DFT results

In the lab, CuGa5S8 (amorphous) shows a band gap of 2.0 eV (film, spray-pyrolysed). r2SCAN meta-GGA predicts that CuGa5S8 [P-42m] has a calculated band gap of 1.4 eV.
HSE06 hybrid DFT gives Sr2In2O5 [Pbcm] a calculated band gap of 3.1 eV.
Measurements on BiRhO3 (Pnma) find a band gap of 1.3 eV (powder, diffuse reflectance). evGW0 predicts that BiRhO3 [Pnma] has a calculated band gap of 1.4 eV.
DD-RSH-CAM with spin-orbit coupling predicts that NaPb2BiO6 [R3] has a calculated band gap of 2.0 eV.
HSE06 hybrid DFT predicts that RbScP4O12 [C2/c] has a calculated band gap of 6.6 eV.
HSE06 hybrid DFT gives LiTlS [P4/nmm] a calculated band gap of 1.5 eV.
DD-r²SCANH with spin-orbit coupling predicts that Li2PtO2 [Immm] has a calculated band gap of 4.1 eV.
PBE0 predicts that CaNb2O4 [Pbcm] has a calculated band gap of 2.8 eV.